Relaxed structures from a DFT study of interstitial Ar in Y3Al5O12 (Ia-3d)

They can include metastable forms and reference structures, such as a clean host or a free molecule. Learned potentials proposed many of the starting structures, and made any amorphous part.

A periodic cell (Al40ArO96Y24), relaxed in r2SCAN:
161
Lattice="0 0 -12.0104 0 12.0104 0 12.0104 0 0" pbc="T T T"
Al 5.994 0.001 -12.004
Al 6.016 6.016 -12.002
Y 2.988 7.54 -11.976
O 11.242 10.085 -11.993
O 5.404 1.795 -11.623
O 6.602 4.219 -11.623
O 0.61 7.916 -11.62
O 1.764 11.615 -11.459
O 7.758 0.353 -11.427
O 4.255 5.677 -11.404
O 10.218 6.408 -11.403
O 9.287 2.707 -10.807
O 2.59 3.444 -10.785
O 8.356 8.602 -10.807
O 3.629 9.402 -10.797
Al 6.023 2.999 -10.485
Y 0.446 3.55 -10.539
Y 5.998 9.017 -10.497
Al 11.953 9.306 -10.499
O 0.419 5.662 -10.211
O 6.378 6.621 -10.203
O 5.618 11.409 -10.217
Ar 11.252 1.478 -10.077
O 11.688 11.199 -10.08
O 3.354 1.198 -9.613
O 8.643 4.854 -9.579
O 2.719 7.232 -9.605
O 9.179 10.719 -9.633
O 10.781 8.497 -9.377
O 7.199 2.392 -9.305
O 4.817 3.61 -9.336
O 1.304 9.502 -9.317
Al 4.498 0 -8.996
Y 7.476 0.016 -8.996
Al 3.069 2.983 -8.959
Al 8.975 3.08 -9.024
Y 4.529 5.993 -9.001
Al 7.502 6.037 -8.981
Y 10.502 6.087 -9.002
Al 3.039 8.992 -8.982
Al 8.949 8.986 -9.01
Y 1.506 11.892 -8.97
Al 1.549 6.134 -8.935
Al 10.438 11.614 -8.836
O 10.856 3.715 -8.706
O 1.273 2.457 -8.646
O 4.792 8.395 -8.617
O 7.18 9.582 -8.613
O 2.611 4.815 -8.406
O 8.637 7.245 -8.369
O 3.382 10.788 -8.378
O 9.399 1.046 -8.349
O 5.614 0.604 -7.769
O 6.388 5.402 -7.77
O 0.369 6.647 -7.752
O 11.671 11.373 -7.632
Al 0.012 3.036 -7.531
Y 6.016 3.004 -7.475
Y 0.04 8.988 -7.487
Al 5.988 8.999 -7.477
O 3.633 2.638 -7.197
O 8.466 3.367 -7.232
O 2.432 8.621 -7.178
O 9.61 9.428 -7.216
O 1.809 0.37 -6.596
O 10.231 5.652 -6.601
O 4.224 6.363 -6.595
O 7.778 11.635 -6.575
O 11.425 1.813 -6.391
O 0.608 4.233 -6.367
O 6.608 7.788 -6.352
O 5.389 10.221 -6.35
Al 0.026 0.011 -5.957
Al 3.017 1.501 -5.99
Y 9.031 1.491 -6.024
Y 3.005 4.506 -5.993
Al 9.031 4.507 -5.999
Al 0.001 6.011 -5.986
Al 6.012 6.001 -5.989
Al 3.026 7.498 -5.966
Y 9.006 7.516 -5.991
Y 3.013 10.502 -5.975
Al 9.001 10.52 -5.966
Al 6.008 12.009 -5.987
O 6.625 1.794 -5.626
O 5.403 4.219 -5.619
O 11.402 7.794 -5.624
O 0.647 10.221 -5.594
O 4.228 0.375 -5.376
O 7.803 5.627 -5.401
O 1.798 6.367 -5.382
O 10.223 11.65 -5.354
O 2.401 2.638 -4.784
O 9.629 3.37 -4.784
O 3.637 8.63 -4.762
O 8.396 9.374 -4.774
Y -0.001 3.01 -4.496
Al 6.014 3.005 -4.493
Al 0.011 9.006 -4.504
Y 6.003 9.006 -4.488
O 0.378 0.634 -4.219
O 11.65 5.401 -4.207
O 5.641 6.6 -4.208
O 6.378 11.406 -4.202
O 8.648 1.218 -3.605
O 3.376 4.789 -3.604
O 9.374 7.206 -3.631
O 2.647 10.802 -3.606
O 4.799 2.399 -3.369
O 7.228 3.621 -3.375
O 1.245 8.378 -3.409
O 10.79 9.602 -3.386
Al 1.522 0.019 -3.024
Y 4.515 0.006 -2.995
Al 7.51 0.012 -2.998
Al 3.009 3.001 -3.004
Al 9.013 3.002 -3.007
Y 1.518 5.99 -3.006
Al 4.511 6.003 -2.993
Y 7.506 5.999 -3
Al 10.507 6.005 -3.008
Al 3.016 9.003 -2.996
Al 8.996 8.994 -3.003
Y 10.512 12.007 -3.005
O 10.807 2.396 -2.6
O 1.215 3.61 -2.613
O 7.202 8.396 -2.641
O 4.789 9.62 -2.622
O 2.642 1.226 -2.397
O 9.388 4.792 -2.395
O 3.373 7.208 -2.381
O 8.646 10.809 -2.389
O 6.375 0.614 -1.785
O 5.633 5.389 -1.78
O 11.649 6.624 -1.796
O 0.382 11.446 -1.831
Y 0.004 8.916 -1.566
Al 0.003 3.006 -1.455
Y 6.018 3.002 -1.494
Al 5.999 9.002 -1.497
O 8.389 2.633 -1.258
O 9.528 8.573 -1.269
O 3.628 3.372 -1.234
O 2.413 9.379 -1.231
O 1.791 5.636 -0.556
O 7.776 6.351 -0.608
O 4.214 11.662 -0.606
O 10.25 0.413 -0.492
O 11.418 4.289 -0.352
O 5.407 7.795 -0.362
O 6.586 10.225 -0.373
O 0.673 1.876 -0.259
Al 3.105 4.553 -0.054
Al 11.998 11.802 -0.071
Y 2.999 1.5 -0.002
Al 8.931 1.511 -0.016
Y 9.008 4.512 -0.006
Al 11.994 6.172 -0.002
Al 8.974 7.498 -0.012
Al 3.02 10.507 -0.02
Y 8.966 10.483 -0.031

A periodic cell (Al40ArO96Y24, charge +4, atomic moments summing to 1.8 μB), relaxed in r2SCAN:
161
Lattice="0 0 -12.0104 0 12.0104 0 12.0104 0 0" pbc="T T T"
Y 3.087 1.572 -11.98
O 0.648 7.787 -11.68
O 5.415 1.81 -11.623
O 6.637 4.245 -11.63
O 11.264 9.927 -11.55
O 7.787 0.399 -11.43
O 4.244 5.66 -11.401
O 10.255 6.439 -11.406
O 1.745 11.73 -11.449
O 11.688 11.074 -10.92
O 9.507 2.724 -10.786
O 2.443 3.437 -10.778
O 8.355 8.617 -10.845
O 3.591 9.407 -10.803
Al 6.039 3.034 -10.503
Y 0.178 3.361 -10.506
Y 5.947 9.012 -10.517
Al 0.075 8.753 -10.371
O 5.585 11.42 -10.258
O 0.388 5.525 -10.209
O 6.361 6.665 -10.219
Ar 11.028 1.036 -9.677
O 9.341 10.697 -9.678
O 3.357 1.21 -9.605
O 8.633 4.948 -9.63
O 2.655 7.228 -9.608
O 7.288 2.425 -9.366
O 4.819 3.595 -9.362
O 1.262 9.548 -9.373
O 10.796 8.388 -9.256
Y 7.446 0.04 -9.185
Al 8.942 3.281 -9.069
Al 8.897 8.947 -9.115
Al 4.505 0.012 -8.999
Al 3.033 3.001 -8.982
Al 1.55 6.028 -8.964
Y 4.518 5.996 -9.006
Al 7.476 6.103 -8.99
Y 10.514 6.072 -8.96
Al 3.044 8.994 -9.005
Y 1.554 11.956 -8.917
O 1.208 2.391 -8.673
O 10.787 3.644 -8.671
O 7.199 9.647 -8.652
O 4.793 8.423 -8.633
O 2.641 4.779 -8.395
O 8.625 7.294 -8.357
O 3.364 10.811 -8.393
Al 10.102 11.129 -8.168
O 9.129 0.546 -7.816
O 5.683 0.592 -7.807
O 6.396 5.409 -7.79
O 0.407 6.615 -7.765
O 11.758 11.267 -7.735
Y 6.013 3.019 -7.489
Al 11.999 2.996 -7.514
Al 5.998 9.037 -7.496
Y 0.183 8.92 -7.418
O 8.483 3.352 -7.252
O 3.619 2.627 -7.216
O 2.442 8.639 -7.201
O 9.618 9.658 -7.231
O 1.799 0.373 -6.614
O 10.231 5.659 -6.63
O 4.234 6.375 -6.615
O 11.397 1.761 -6.406
O 0.596 4.21 -6.387
O 6.623 7.817 -6.377
O 5.376 10.242 -6.359
O 7.724 11.582 -6.326
Al 0.047 0.005 -5.964
Al 5.92 0.038 -5.986
Al 2.996 1.52 -5.995
Y 3.02 4.51 -5.999
Al 9.036 4.514 -6.014
Al 0.009 5.988 -5.99
Al 6.01 6.017 -6.006
Al 3.038 7.498 -5.981
Y 8.986 7.492 -5.991
Y 3.029 10.504 -5.958
Y 8.959 1.549 -5.851
Al 9.01 10.513 -5.783
O 6.587 1.806 -5.627
O 5.403 4.234 -5.64
O 11.375 7.802 -5.634
O 0.647 10.214 -5.584
O 4.2 0.39 -5.38
O 7.814 5.647 -5.42
O 1.794 6.382 -5.4
O 10.251 11.651 -5.333
O 2.389 2.642 -4.781
O 9.628 3.408 -4.768
O 3.624 8.635 -4.769
O 8.4 9.31 -4.734
Y 0.017 3.008 -4.513
Al 5.986 3.029 -4.493
Y 5.988 8.992 -4.488
Al 12.003 9.002 -4.495
O 0.382 0.625 -4.221
O 11.653 5.397 -4.226
O 5.65 6.621 -4.218
O 6.383 11.415 -4.212
O 8.64 1.227 -3.571
O 3.387 4.798 -3.606
O 9.381 7.216 -3.599
O 2.652 10.803 -3.611
O 4.784 2.403 -3.359
O 7.224 3.62 -3.377
O 1.221 8.398 -3.38
O 10.793 9.617 -3.369
Al 1.532 0.013 -3.05
Y 4.495 0.03 -2.992
Al 7.494 0.02 -2.978
Y 10.498 0.005 -3.036
Al 3.007 3.017 -3
Al 9.014 3.034 -2.983
Y 1.529 6.001 -3.025
Al 4.516 6.019 -3
Y 7.507 6.006 -3.005
Al 10.517 6.003 -3.022
Al 3.02 9.015 -2.997
Al 9.011 8.979 -2.972
O 10.809 2.395 -2.611
O 1.222 3.635 -2.633
O 7.227 8.411 -2.605
O 4.787 9.638 -2.619
O 2.606 1.229 -2.362
O 9.397 4.798 -2.386
O 3.38 7.235 -2.389
O 8.641 10.812 -2.394
O 6.358 0.619 -1.778
O 5.641 5.41 -1.781
O 11.653 6.64 -1.818
O 0.376 11.397 -1.835
Y 0.035 8.927 -1.58
Y 6.017 3.045 -1.504
Al 11.994 3.097 -1.515
Al 5.997 9.017 -1.501
O 8.407 2.656 -1.228
O 3.624 3.384 -1.208
O 9.646 8.668 -1.206
O 2.363 9.405 -1.219
O 10.268 0.396 -0.552
O 1.794 5.642 -0.606
O 7.797 6.389 -0.624
O 4.186 11.674 -0.601
O 11.402 4.306 -0.382
O 5.392 7.811 -0.369
O 6.595 10.253 -0.374
Al 0.104 0.238 -0.325
O 0.58 1.931 -0.283
Al 0.001 6.062 -0.051
Y 8.867 10.509 -0.067
Al 5.965 0.024 -0.024
Al 8.999 1.552 -0.008
Al 3.044 4.546 -0.017
Y 9.006 4.558 -0.043
Al 6.017 6.027 0
Y 3.04 7.514 -0.021
Al 9.012 7.511 -0.033
Al 2.988 10.527 -0.012

A periodic cell (Al40ArO96Y24, charge +1, atomic moments summing to 0.9 μB), relaxed in r2SCAN:
161
Lattice="0 0 -12.0104 0 12.0104 0 12.0104 0 0" pbc="T T T"
Al 5.983 0.014 -12.002
Y 3.008 1.525 -11.994
Al 6.01 6.016 -12.006
Y 3.003 7.538 -11.99
Al 2.968 10.522 -11.987
O 11.366 10.268 -11.807
O 5.387 1.805 -11.624
O 6.622 4.226 -11.626
O 0.562 7.879 -11.62
O 7.764 0.4 -11.438
O 4.239 5.656 -11.405
O 10.217 6.387 -11.429
O 1.685 11.65 -11.401
O 9.455 2.699 -10.808
O 2.453 3.43 -10.791
O 8.338 8.572 -10.834
O 3.623 9.401 -10.789
Al 6.023 3.008 -10.498
Y 0.227 3.385 -10.532
Y 5.981 9.023 -10.503
Al 11.967 9.149 -10.456
O 0.392 5.541 -10.218
O 6.373 6.619 -10.211
O 5.615 11.417 -10.223
Ar 11.229 1.067 -10.067
O 9.121 10.713 -9.729
O 3.344 1.197 -9.615
O 8.649 4.878 -9.596
O 2.707 7.195 -9.615
O 11.525 10.743 -9.625
O 4.801 3.591 -9.36
O 10.753 8.337 -9.368
O 7.244 2.41 -9.346
O 1.349 9.435 -9.338
Al 8.909 8.96 -9.097
Al 4.498 0.007 -8.997
Y 7.473 0.041 -9.024
Al 3.025 2.983 -8.978
Al 8.983 3.133 -9.05
Y 4.522 5.976 -9.009
Al 1.54 6.063 -8.972
Al 7.496 6.053 -8.981
Y 10.509 6.091 -9.004
Al 3.067 8.965 -8.979
Y 1.522 11.901 -8.928
O 1.227 2.391 -8.666
O 10.819 3.607 -8.701
O 4.796 8.381 -8.619
O 7.177 9.569 -8.614
O 2.619 4.784 -8.403
O 3.38 10.792 -8.382
Al 10.239 11.289 -8.443
O 8.619 7.271 -8.335
O 9.389 0.864 -8.194
O 5.618 0.618 -7.78
O 6.387 5.4 -7.778
O 0.392 6.631 -7.77
O 11.787 11.405 -7.581
Al 0.001 2.987 -7.524
Y 6.008 3.004 -7.482
Y 0.121 8.968 -7.482
Al 5.981 8.999 -7.473
O 9.682 9.752 -7.378
O 8.465 3.361 -7.256
O 3.623 2.643 -7.209
O 2.443 8.627 -7.174
O 1.847 0.38 -6.567
O 10.227 5.65 -6.626
O 4.22 6.365 -6.596
O 7.728 11.632 -6.517
O 11.431 1.804 -6.358
O 0.596 4.225 -6.395
O 6.606 7.789 -6.346
O 5.373 10.218 -6.348
Al 5.995 0.007 -5.974
Al 3.042 1.52 -5.977
Y 9.005 1.498 -6.011
Y 2.997 4.51 -5.999
Al 9.028 4.501 -6.019
Al -0.001 6.005 -6.005
Al 6 6.003 -5.993
Al 3.026 7.496 -5.961
Y 8.981 7.492 -5.994
Y 3.032 10.507 -5.962
Al 0.07 0.035 -5.919
Al 8.976 10.563 -5.937
O 11.366 7.819 -5.657
O 6.61 1.81 -5.626
O 5.399 4.226 -5.627
O 0.664 10.213 -5.56
O 4.24 0.387 -5.359
O 7.813 5.64 -5.417
O 1.781 6.38 -5.388
O 10.231 11.659 -5.351
O 2.406 2.651 -4.778
O 9.616 3.382 -4.794
O 8.426 9.347 -4.819
O 3.626 8.624 -4.749
Al 6.001 3.016 -4.491
Y 12.006 3.028 -4.51
Y 5.988 9.009 -4.481
Al 12.005 9 -4.491
O 0.388 0.658 -4.214
O 11.641 5.417 -4.225
O 5.64 6.604 -4.205
O 6.362 11.394 -4.185
O 8.623 1.226 -3.6
O 3.367 4.804 -3.598
O 9.369 7.218 -3.621
O 2.664 10.801 -3.61
O 4.789 2.413 -3.356
O 7.218 3.632 -3.374
O 1.217 8.39 -3.368
O 10.779 9.606 -3.377
Al 1.543 0.024 -3.063
Y 10.484 0.01 -3.052
Y 4.515 0.008 -2.98
Al 7.492 0.015 -2.988
Al 3.002 3.016 -2.996
Al 9.001 3.015 -3.016
Y 1.509 6.013 -3.003
Al 4.504 6.013 -2.987
Y 7.502 6.001 -3.001
Al 10.506 6.014 -3.013
Al 3.007 9.011 -2.979
Al 9.006 9.004 -3.003
O 10.791 2.403 -2.633
O 1.209 3.618 -2.62
O 7.22 8.418 -2.633
O 4.783 9.62 -2.606
O 2.631 1.228 -2.384
O 9.387 4.798 -2.402
O 3.37 7.223 -2.371
O 8.637 10.807 -2.413
O 0.389 11.394 -1.913
O 6.36 0.619 -1.773
O 5.632 5.396 -1.778
O 11.639 6.64 -1.803
Y 6.004 3.019 -1.495
Al 11.994 3.013 -1.498
Al 6.005 9.014 -1.49
Y 11.999 8.973 -1.521
O 8.387 2.658 -1.248
O 3.601 3.381 -1.211
O 9.595 8.636 -1.232
O 2.381 9.398 -1.205
O 10.238 0.419 -0.599
O 1.778 5.669 -0.575
O 7.782 6.366 -0.634
O 4.174 11.667 -0.573
O 11.423 4.275 -0.387
O 5.405 7.798 -0.361
O 6.594 10.242 -0.366
O 0.58 1.805 -0.322
Al 0.043 11.969 -0.275
Al 8.961 1.531 -0.031
Y 9.002 4.528 -0.028
Al 3.039 4.551 -0.026
Al 11.996 6.12 -0.021
Al 8.993 7.497 -0.037
Y 8.959 10.516 -0.018

A periodic cell (Al40ArO96Y24, charge +3, atomic moments summing to 0.9 μB), relaxed in r2SCAN:
161
Lattice="0 0 -12.0104 0 12.0104 0 12.0104 0 0" pbc="T T T"
Y 8.81 4.531 -11.994
Y 3.024 7.549 -12.004
O 11.443 10.294 -11.658
O 5.417 1.787 -11.629
O 6.582 4.233 -11.624
O 0.598 7.853 -11.642
O 7.798 0.339 -11.474
O 10.348 2.897 -11.496
O 4.219 5.667 -11.404
O 10.213 6.317 -11.447
O 1.731 11.661 -11.401
O 2.512 3.399 -10.797
O 8.4 8.604 -10.819
O 3.599 9.399 -10.8
O 9.156 2.504 -10.689
Al 6.014 2.999 -10.491
Y 0.313 3.328 -10.493
Y 5.991 9.014 -10.512
Al 0.001 9.071 -10.505
O 0.391 5.521 -10.227
O 6.386 6.619 -10.211
O 5.626 11.405 -10.246
Ar 11.214 0.773 -10.079
O 3.383 1.202 -9.613
O 8.647 4.811 -9.554
O 2.651 7.244 -9.618
O 9.325 10.757 -9.617
O 4.814 3.609 -9.357
O 10.798 8.437 -9.365
O 1.24 9.637 -9.38
O 7.233 2.4 -9.329
Y 7.46 0.046 -9.083
Al 8.951 8.987 -9.078
Al 3.064 2.99 -8.987
Y 4.518 6.009 -8.995
Al 7.505 6.041 -8.974
Y 10.508 6.045 -8.999
Al 1.533 6.06 -8.976
Al 3.029 9.003 -9.01
Al 4.524 12.007 -9.012
Al 8.966 3.063 -8.856
Y 1.594 11.955 -8.918
O 1.233 2.362 -8.673
O 10.797 3.524 -8.727
O 4.786 8.403 -8.641
O 7.203 9.6 -8.647
O 2.617 4.783 -8.424
O 8.659 7.268 -8.367
O 3.393 10.794 -8.396
O 9.316 1.016 -8.162
Al 10.066 11.384 -8.146
O 5.643 0.604 -7.798
O 6.386 5.406 -7.775
O 0.368 6.62 -7.786
O 11.746 11.359 -7.763
Y 5.984 3.005 -7.473
Al 12.001 2.955 -7.529
Y 0.107 8.96 -7.488
Al 5.994 9.01 -7.502
O 9.64 9.722 -7.29
O 3.621 2.63 -7.224
O 8.41 3.378 -7.158
O 2.407 8.633 -7.222
O 1.825 0.359 -6.616
O 10.216 5.628 -6.632
O 4.211 6.365 -6.62
O 7.737 11.612 -6.536
O 11.422 1.764 -6.381
O 0.577 4.204 -6.414
O 6.615 7.792 -6.378
O 5.372 10.208 -6.364
Al 0.053 0.005 -5.985
Al 3.03 1.499 -6.003
Y 2.996 4.499 -6.008
Al 9.022 4.517 -5.957
Al 5.997 6.009 -6
Al 11.993 5.989 -6.01
Al 3.004 7.492 -6.003
Y 8.987 7.49 -5.994
Y 3.039 10.491 -5.971
Al 5.989 11.996 -5.993
Y 8.936 1.514 -5.928
Al 8.914 10.528 -5.859
O 11.358 7.804 -5.665
O 6.595 1.788 -5.622
O 5.397 4.225 -5.633
O 0.622 10.215 -5.619
O 4.229 0.367 -5.391
O 7.807 5.66 -5.387
O 1.766 6.369 -5.415
O 10.208 11.65 -5.432
O 2.405 2.629 -4.81
O 9.623 3.383 -4.751
O 3.606 8.607 -4.781
O 8.385 9.309 -4.769
Al 5.999 3.015 -4.499
Y 12.003 3.006 -4.531
Y 5.977 8.984 -4.494
Al 11.993 8.999 -4.515
O 0.372 0.622 -4.249
O 11.627 5.4 -4.221
O 5.631 6.609 -4.215
O 6.373 11.38 -4.203
O 8.633 1.205 -3.579
O 3.368 4.796 -3.622
O 9.374 7.199 -3.596
O 2.662 10.784 -3.644
O 4.788 2.396 -3.377
O 7.222 3.63 -3.383
O 1.208 8.397 -3.391
O 10.773 9.608 -3.393
Al 1.541 0.004 -3.097
Y 1.5 6.004 -3.05
Y 10.496 11.986 -3.068
Al 3.013 2.994 -3.033
Al 9.005 3.017 -2.986
Al 4.497 6.006 -3.001
Y 7.494 6.003 -3.007
Al 10.511 6 -2.981
Al 2.999 9.001 -3.005
Al 9 8.977 -2.982
Y 4.513 12.001 -3.006
Al 7.492 11.995 -2.987
O 1.24 3.568 -2.68
O 10.798 2.381 -2.61
O 7.215 8.389 -2.622
O 4.776 9.601 -2.626
O 2.63 1.205 -2.409
O 3.351 7.209 -2.376
O 8.638 10.781 -2.405
O 9.398 4.786 -2.325
O 0.404 11.364 -1.921
O 6.358 0.601 -1.786
O 5.622 5.399 -1.778
O 11.658 6.666 -1.802
Al 0.074 2.914 -1.548
Y 5.981 2.998 -1.519
Y 0.003 8.996 -1.543
Al 5.996 9.001 -1.502
O 8.323 2.649 -1.248
O 3.613 3.358 -1.233
O 9.635 8.632 -1.212
O 2.378 9.394 -1.221
O 10.261 0.341 -0.663
O 1.788 5.617 -0.609
O 7.759 6.395 -0.614
O 4.197 11.647 -0.599
O 11.821 4.355 -0.51
O 5.376 7.802 -0.36
O 6.607 10.213 -0.375
O 0.629 1.758 -0.325
Al 0.094 11.944 -0.28
Al 8.977 1.452 -0.169
Y 3.047 1.497 -0.003
Al 3.077 4.514 -0.033
Al 5.978 6.037 -0.001
Al 12.003 6.159 -0.015
Al 9.008 7.491 -0.029
Al 2.978 10.522 -0.001
Y 9.001 10.487 -0.011
Al 5.998 11.994 -0.023

A periodic cell (Al40ArO96Y24), relaxed in r2SCAN:
161
Lattice="0 0 -12.0104 0 12.0104 0 12.0104 0 0" pbc="T T T"
Al 6.017 0.007 -11.995
Y 3.009 1.502 -11.997
Al 9.037 1.499 -12.007
Al 3.022 4.51 -11.997
Al 0.031 6.001 -11.968
Al 6.014 6.012 -11.994
Y 3.019 7.516 -11.98
Al 9.006 7.502 -11.975
Al 3.03 10.518 -11.974
Y 9.012 10.501 -12.001
Al 0.006 12.008 -11.993
O 5.408 1.787 -11.626
O 6.63 4.216 -11.632
O 0.653 7.8 -11.604
O 11.407 10.223 -11.634
O 7.808 0.378 -11.408
O 4.234 5.635 -11.384
O 10.23 6.371 -11.365
O 1.803 11.649 -11.39
O 9.634 2.639 -10.794
O 2.405 3.374 -10.791
O 8.402 8.644 -10.781
O 3.644 9.389 -10.768
Y 0.004 3.002 -10.503
Al 6.019 3.004 -10.502
Al 0.016 9.013 -10.513
Y 6.009 9.007 -10.494
O 11.656 0.607 -10.215
O 0.381 5.38 -10.225
O 6.385 6.613 -10.208
O 5.645 11.415 -10.215
O 3.381 1.221 -9.611
O 8.656 4.791 -9.614
O 2.65 7.217 -9.612
O 9.379 10.813 -9.639
O 7.233 2.387 -9.384
O 4.804 3.612 -9.378
O 10.794 8.417 -9.395
O 1.249 9.641 -9.418
Y 1.525 0.02 -9.016
Al 4.516 0.007 -9.002
Y 7.511 0.01 -9.006
Al 10.513 0.004 -9.017
Al 3.014 3.01 -9.011
Al 9.018 3.006 -9.015
Al 1.523 5.993 -9.026
Y 4.52 6.005 -9.003
Al 7.518 5.997 -9.005
Y 10.517 6.012 -9.009
Al 3.019 9.016 -9.003
Al 9 9.026 -9.013
O 1.22 2.4 -8.621
O 10.813 3.616 -8.606
O 4.793 8.402 -8.627
O 7.206 9.624 -8.65
O 9.394 1.217 -8.404
O 2.645 4.785 -8.404
O 8.653 7.211 -8.396
O 3.38 10.812 -8.387
O 5.638 0.619 -7.787
O 6.381 5.395 -7.793
O 0.383 6.576 -7.83
O 11.657 11.394 -7.805
Y 0.008 9.103 -7.577
Al 0.009 3.005 -7.461
Y 6.025 3.008 -7.501
Al 6.006 9.018 -7.504
O 8.396 3.376 -7.267
O 9.531 9.447 -7.279
O 3.634 2.637 -7.242
O 2.417 8.641 -7.239
O 1.796 0.373 -6.563
O 4.222 6.358 -6.615
O 7.782 11.67 -6.617
O 10.253 5.601 -6.491
O 11.422 1.72 -6.361
O 6.591 7.794 -6.38
O 5.414 10.224 -6.37
O 0.679 4.127 -6.259
Al 3.111 1.458 -6.062
Al 11.997 6.228 -6.061
Y 9.014 1.498 -6.015
Y 3.002 4.509 -6.011
Al 8.937 4.497 -6.021
Al 6.001 6.006 -6.001
Al 3.026 7.512 -6.029
Y 8.967 7.539 -6.038
O 11.241 7.947 -5.988
Y 2.994 10.478 -5.973
Al 8.979 10.523 -6.021
Al 12.002 11.848 -6.011
Al 6.022 12.003 -5.998
O 6.606 1.789 -5.62
O 5.408 4.213 -5.619
O 0.619 10.106 -5.621
O 1.773 6.405 -5.455
O 4.26 0.33 -5.404
O 7.763 5.655 -5.422
O 10.225 11.611 -5.401
O 2.598 2.564 -4.78
O 9.291 3.301 -4.801
O 3.636 8.618 -4.795
O 8.361 9.418 -4.806
Y 0.457 2.46 -4.539
Al 6.028 3.009 -4.482
Al 11.96 8.724 -4.501
Y 6.005 9.003 -4.493
O 0.425 0.347 -4.208
O 5.623 6.609 -4.215
O 6.383 11.398 -4.2
Ar 11.256 4.526 -4.063
O 11.695 6.81 -4.094
O 8.648 1.155 -3.576
O 3.358 4.809 -3.608
O 9.187 7.301 -3.634
O 2.721 10.784 -3.602
O 10.787 9.52 -3.374
O 4.824 2.398 -3.331
O 7.205 3.615 -3.302
O 1.308 8.515 -3.318
Y 4.532 0.013 -3
Al 8.979 2.928 -3.019
Al 3.076 3.024 -2.955
Al 4.503 6.008 -2.993
Y 7.484 5.992 -2.991
Y 1.513 6.126 -2.971
Al 3.044 9.025 -2.98
Al 8.954 9.033 -3.009
Y 10.507 11.934 -2.999
Al 7.508 11.981 -2.978
Al 1.554 11.885 -2.932
Al 10.445 6.404 -2.839
O 10.861 2.289 -2.7
O 1.282 3.547 -2.642
O 7.186 8.435 -2.611
O 4.797 9.623 -2.615
O 2.618 1.19 -2.399
O 3.386 7.23 -2.376
O 8.644 10.773 -2.366
O 9.403 4.964 -2.345
O 6.392 0.604 -1.768
O 5.62 5.406 -1.766
O 0.374 11.371 -1.75
O 11.681 6.649 -1.638
Al 0.018 2.971 -1.528
Y 6.023 3.006 -1.469
Y 0.047 9.032 -1.487
Al 5.993 9.019 -1.476
O 8.473 2.641 -1.227
O 3.639 3.37 -1.192
O 9.617 8.59 -1.217
O 2.436 9.395 -1.176
O 10.236 0.353 -0.598
O 1.815 5.641 -0.595
O 7.782 6.387 -0.57
O 4.23 11.653 -0.591
O 0.614 1.774 -0.363
O 11.431 4.198 -0.39
O 5.394 7.799 -0.348
O 6.613 10.23 -0.348
Y 9.034 4.52 -0.025
